According to PBE, titanium(III) phosphide (TiP) (space group Fm-3m) has a mean atomic volume of 15 Å3/atom. As measured, AgNO2 (Imm2) has a volume of 14.10 Å³/atom (diffraction). According to PBE+D3(BJ), silver(I) nitrite (AgNO2) (space group Imm2) has a mean atomic volume of 14 Å3/atom.